Calculated properties

K2NdTmS4 (P2/m) by r2SCAN+rVV10 → atomic volume 26 Å^3/atom
Y₂Sc₅ (C2/m, No. 12) by DFT (r2SCAN) → atomic volume 28 Å^3/atom
Pt₉In₂Ga (P4/mmm, No. 123) by DFT (r2SCAN) → atomic volume 16 Å^3/atom
C₁₅H₉ClO (P2₁, No. 4) by r2SCAN+rVV10 → atomic volume 10 Å^3/atom
Cs2Na2ThO4 (C2/m) by DFT (r2SCAN) → atomic volume 21 Å^3/atom
HgHfSe₂ (R3m, No. 160) by r2SCAN+rVV10 → atomic volume 27 Å^3/atom
YCoGa₃Ge (I4mm, No. 107) by DFT (r2SCAN) → atomic volume 17 Å^3/atom
Ba3Bi2F12 (P1) by DFT (r2SCAN) → atomic volume 17 Å^3/atom
Rb₂CaCdSb₂ (Ibam, No. 72) by r2SCAN+rVV10 → atomic volume 37 Å^3/atom
Ca₅MgAu₆ (Immm, No. 71) by DFT (r2SCAN) → atomic volume 22 Å^3/atom
Ag₄Au₈Ga (Pmm2, No. 25) by DFT (r2SCAN) → atomic volume 18 Å^3/atom
Sr₂Au₂Al (Fdd2, No. 43) by DFT (r2SCAN) → atomic volume 27 Å^3/atom
AcNiReO₆ (P312, No. 149) by r2SCAN+U → atomic volume 14 Å^3/atom
Ti₂MnRh₃ (P4/mmm, No. 123) by DFT (r2SCAN) → atomic volume 15 Å^3/atom
LaAlO3 (P-1) by DFT (r2SCAN) → atomic volume 14 Å^3/atom [experiment: LaAlO3 (Pm-3m): volume = 11.08 Å³/atom (diffraction)]
ScNiRuSn (F-43m, No. 216) by DFT (r2SCAN) → atomic volume 16 Å^3/atom